At the BLYP level, hafnon (HfSiO4) (+1.5% [110] uniaxial strain) shows a theoretical lowest direct band-gap energy E_dir of 5.601 eV.
At the r2SCAN meta-GGA level, Rh2O3(II)-type Fe2O3 (Pbcn) shows a volume per atom of 10.0 Å³ per atom. When Fe2O3 (R-3c) is measured, the volume is 10.06 Å³/atom (diffraction).
At the HSE06 hybrid DFT level, Zr2Ge (P4/nmm) shows a density of electronic states g(E) within roughly 0.2 eV on either side of the Fermi level of 0.510 states/eV per atom.
According to r2SCAN meta-GGA, TaCoCu4 (F-43m) has a polycrystalline Poisson's ratio ν (Hill average) of 0.332, a longitudinal acoustic velocity (polycrystalline average) of 5.251 km/s, a transverse elastic wave velocity in the polycrystal of 2.633 km/s and an elastic Debye temperature θ_D of 382.3 K.